{"formula": "rock-salt lithium chloride", "case": "using the r²SCAN-relaxed structure", "measured": "band gap = 9.4 eV (NaCl structure)", "xc": "PBEsol-1/2", "theoretical minimum vertical gap between the valence and conduction bands [eV]": 8.65}
{"formula": "barium orthovanadate", "sg": "#166", "measured": "optical gap = 4.0 eV (rhombohedral, fundamental absorption boundary, optical absorption)", "xc": "r2SCAN+D3", "theoretical minimum vertical gap between the valence and conduction bands [eV]": 4.37}
{"formula": "SrMg3SiN4", "sg": "I41/a", "xc": "HSE06 hybrid DFT", "theoretical minimum vertical gap between the valence and conduction bands [eV]": 4.15}
{"formula": "Ag2I4MoO14", "sg": "#15", "case": "using the r²SCAN-relaxed structure", "xc": "r2SCAN0", "theoretical minimum vertical gap between the valence and conduction bands [eV]": 4.29}
{"formula": "sinoite (disilicon dinitride oxide)", "xc": "r2SCAN0", "theoretical minimum vertical gap between the valence and conduction bands [eV]": 7.68}
{"formula": "beta-dipotassium chromate", "xc": "DFT (PBE)", "theoretical minimum vertical gap between the valence and conduction bands [eV]": 2.97}
{"formula": "Bi12SiO20", "sg": "I23", "xc": "HSE06+D3", "theoretical minimum vertical gap between the valence and conduction bands [eV]": 3.95}
{"formula": "Bi6Cu3IS10", "sg": "#62", "xc": "r2SCAN0", "theoretical minimum vertical gap between the valence and conduction bands [eV]": 2.23}
{"formula": "AsNaSe2", "sg": "#61", "case": "at the r2SCAN+rVV10 geometry", "measured": "AsNaSe2 (Pc): band gap = 1.75 eV (powder, optical absorption edge)", "xc": "PBE0", "theoretical minimum vertical gap between the valence and conduction bands [eV]": 2.31}
{"formula": "cubic perovskite calcium titanium trioxide", "measured": "CaTiO3 (orthorhombic perovskite, Pnma): smallest direct gap = 3.5 eV (Gamma-Gamma, approximate)", "xc": "AM05", "theoretical minimum vertical gap between the valence and conduction bands [eV]": 2.32}
{"formula": "triclinic disilver dimolybdate", "measured": "smallest direct gap = 2.71 eV (diffuse reflectance)", "xc": "r2SCANh", "theoretical minimum vertical gap between the valence and conduction bands [eV]": 2.97}
{"formula": "Cs2ZnGe3Te8", "sg": "P212121", "case": "on the r2SCAN+rVV10 structure", "measured": "band gap = 1.07 eV (orthorhombic)", "xc": "r2SCANh", "theoretical minimum vertical gap between the valence and conduction bands [eV]": 1.21}